Calculated properties

Within MACE-MPA-0 (machine-learned potential), hexagonal HgSnYb (space group P6_3mc, no. 186) ((0001) plane strained biaxially by +1%) (remark: without LO-TO splitting) is found to have an ω_max(Γ) of 126 cm⁻¹.

Within MS1, half-Heusler CoNbSb (in the unit cell of CoZnSb) is found to have a net magnetization of 0.00 μB/atom.

cubic Co2LiSi (space group Fm-3m, no. 225) was studied in AM05, where its lowest zone-centre optic mode frequency (negative when imaginary) equals 260.4 cm⁻¹.

orthorhombic CuNbPdRu (space group Pmmm, no. 47) was studied in LDA, where its formation energy per atom equals -0.23 eV/atom.

niobium (under uniaxial strain of +1.5% in the [001] direction) was studied in PBEsol, where its atomic volume equals 17.6 Å³ per atom. Experiment gives unstrained Nb (Im-3m) a volume of 18.07 Å³/atom (diffraction).

rhombohedral Ge2O3 (space group R-3, no. 148) was studied in mBEEF, where its calculated band gap equals 3.47 eV.

Within r²SCAN+SOC, hexagonal molybdenum mononitride (space group P6_3/mmc, no. 194) ((11-20) plane strained biaxially by -2.4%) is found to have a density of states N(E) averaged over approximately EF ± 0.2 eV of 0.357 states/eV per atom, a ΔE vs. the undeformed cell of 29.14 meV per atom and an avg. in-plane stress (+ = tension) of -19.88 GPa.

Within r²SCAN, epsilon-Au3In is found to have a lowest zone-centre optic mode frequency (negative when imaginary) of 40.47 cm⁻¹.

Within r²SCAN, tetragonal BrCl5Cs2Po (space group I4mm, no. 107) ((100) plane strained biaxially by +3%) (remark: without LO-TO splitting) is found to have an ω_max(Γ) of 274 cm⁻¹.

cubic AlCa6O2Pb (space group Fm-3m, no. 225) was studied in r²SCAN, where its density of states N(E) averaged over approximately EF ± 0.4 eV equals 0.488 states/eV per atom, its highest Gamma-point phonon wavenumber of the calculated cell equals 336.7 cm⁻¹ and its energy of mixing ΔE_mix (reference states: Ca3AlO and Ca3PbO, both in space group Pm-3m) equals 13.07 meV per atom.

triclinic CuF6Sn (space group P-1, no. 2) (uniaxial strain ∥ [010]: -4.5%, transverse dimensions constant) was studied in PBEsol (remark: without LO-TO splitting), where its ω_max(Γ) equals 582 cm⁻¹.

Rb3KS2 (space group P-4m2) was studied in PBEsol, where its electron effective mass equals 0.34 mₑ.

SnMoS4 (space group Cm) (+3% biaxial strain in the (100) plane) was studied in LDA, where its density of states N(E) averaged over approximately EF ± 0.2 eV equals 0.380 states/eV per atom, its ΔE vs. the undeformed cell equals 14.99 meV per atom and its avg. in-plane stress (+ = tension) equals 3.933 GPa.

Within PBEsol, Nb3Mo5 (space group P4mm) (remark: doubtful) is found to have a density of states N(E) averaged over approximately EF ± 0.2 eV of 0.534 states/eV per atom.

orthorhombic Mg3Pd3Zn2 (space group Immm, no. 71) was studied in HSE06 (remark: doubtful: it relaxed to a cell whose proportions differ from the given one's by over 8%), where its formation energy per atom equals -0.68 eV/atom.

Within HSE06, trigonal BrF2Na3 (space group P-3m1, no. 164) (remark: without LO-TO splitting) is found to have an ω_max(Γ) of 308 cm⁻¹.

Mg5ZnO6 (space group R32) (-1% biaxial strain in the (0001) plane) was studied in PBEsol, where its atomic volume equals 11.0 Å³ per atom.

Within r²SCAN, trigonal Pb3Si2Sn3 (space group P3m1, no. 156) ((0001) plane strained biaxially by +1%) (remark: without LO-TO splitting) is found to have an ω_max(Γ) of 404 cm⁻¹.

Within PBEsol+SOC, tetragonal IrNiSi2Zr (space group I-4m2, no. 119) is found to have a density of states N(E) averaged over approximately EF ± 0.2 eV of 0.555 states/eV per atom.

tetragonal Ge2LaMgRh (space group I-4m2, no. 119) was studied in LDA, where its formation energy per atom equals -0.76 eV/atom.

PbB2SnO6 (space group R-3) was studied in HSE06, where its incompressibility equals 119 GPa.

Ca4PSbBr2 (space group P2/m) (on the lattice of Ca4PAsBr2) was studied in r²SCAN, where its lowest zone-centre optic mode frequency (negative when imaginary) equals 55.14 cm⁻¹.

tetragonal GeVW (space group P4/nmm, no. 129) was studied in mBEEF, where its atomic volume equals 14.2 Å³ per atom.

monoclinic AuPdZn (space group Cm, no. 8) ((001) plane strained biaxially by -2.25%) was studied in r²SCAN, where its calculated band gap equals 0.00 eV.

orthorhombic NiRuY2Zn (space group Imm2, no. 44) was studied in r²SCAN+rVV10, where its formation energy per atom equals -0.42 eV/atom.

Hg3ZnSeTe3 (space group Pmm2) was studied in LDA (remark: doubtful: it includes the strain energy of another functional's geometry), where its formation energy per atom equals -0.21 eV/atom.

monoclinic CH2As4 (space group Pm, no. 6) was studied in rVV10, where its lowest zone-centre optic mode frequency (negative when imaginary) equals -41.91 cm⁻¹.

rhombohedral Ca2LaNbO6 (space group R3, no. 146) was studied in r²SCAN, where its εs equals 21.1. When Ca2LaNbO6 (P21/c) is measured, the static permittivity is 23 (ceramic, at microwave frequency).

cubic AsMnRu2 (space group Fm-3m, no. 225) was studied in LDA, where its lowest zone-centre optic mode frequency (negative when imaginary) equals 187.3 cm⁻¹.

tetragonal gallium phosphate (space group I-4, no. 82) (uniaxial strain ∥ [110]: +1.5%, transverse dimensions constant) was studied in DSH, where its calculated minimum direct band gap equals 9.989 eV. As measured, unstrained GaPO4 (P3121) has a band gap of 7.1 eV.

Sr3CaLi2 (space group P4/mmm) was studied in r²SCAN+D4, where its atomic volume equals 42.3 Å³ per atom.

BaGaSb (space group P3m1) was studied in LDA, where its elastic stiffness coefficient c44 equals 36.37 GPa, its isotropic Poisson ratio (VRH) equals 0.268, its polycrystalline longitudinal elastic wave velocity vl equals 3.497 km/s, its transverse acoustic velocity vT in polycrystalline form equals 1.970 km/s and its elastic Debye temperature θD equals 209.9 K.